DFT results

We ran GGA-PBEsol on Co2Cu2Ni (space group No. 2) (ordered, space group P-1, 50% unlike pairs) and found that its density is 9.380 g/cm³, its mean distance to the nearest neighbour is 2.447 Å, its lattice constant a is 4.257 Å, its lattice constant b is 4.334 Å and its lattice constant c is 6.520 Å.
We ran GGA-PBEsol on ZrNb3WN5 (space group Imm2) and found that its density is 9.702 g/cm³, its mean distance to the nearest neighbour is 2.161 Å, its lattice constant a is 3.073 Å, its lattice constant b is 4.345 Å, its lattice constant c is 15.99 Å and its mean distance from the W site to its 6 nearest neighbours is 2.180 Å.
When SrAuIn (space group Pnma) is calculated with GGA-PBEsol, the density is 8.670 g/cm³, the mean distance to the nearest neighbour is 2.970 Å, the lattice constant a is 7.653 Å, the lattice constant b is 4.742 Å, the lattice constant c is 8.432 Å and the mean distance from the Au site to its 9 nearest neighbours is 3.109 Å.
When Pb4ZnS3Se2 (space group No. 107) is calculated with r²SCAN, the density is 7.244 g/cm³, the mean distance to the nearest neighbour is 2.664 Å, the lattice constant a is 4.222 Å, the lattice constant c is 29.54 Å and the mean distance from the Zn site to its 6 nearest neighbours is 2.803 Å.
We ran r²SCAN on Zr2Pd2InAs (space group No. 122) and found that its density is 7.941 g/cm³, its mean distance to the nearest neighbour is 2.685 Å, its lattice constant a is 6.233 Å, its lattice constant c is 12.60 Å and its mean distance from the As site to its 4 nearest neighbours is 2.660 Å.
We ran r²SCAN on Ni3AuSe (space group No. 221) and found that its density is 9.527 g/cm³, its mean distance to the nearest neighbour is 2.321 Å, its lattice constant a is 4.287 Å and its mean distance from the Se site to its 6 nearest neighbours is 2.144 Å.
We ran GGA-PBEsol on half-Heusler LuNiSb (space group F-43m) and found that its density is 9.983 g/cm³, its mean distance to the nearest neighbour is 2.678 Å, its lattice constant a is 6.184 Å and its mean distance from the Lu site to its 4 nearest neighbours is 2.678 Å. When it is measured, a = 6.226 Å (295 K, powder X-ray diffraction).
We ran r²SCAN on CrS (space group No. 194) (remark: not the ground state) and found that its density is 4.176 g/cm³, its mean distance to the nearest neighbour is 2.557 Å, its lattice constant a is 3.578 Å, its lattice constant c is 6.029 Å and its mean distance from the Cr site to its 6 nearest neighbours is 2.557 Å. Experimentally, it has a density of 4.85 g/cm³ (hexagonal) and a = 3.46, c = 5.78 Å (NiAs type).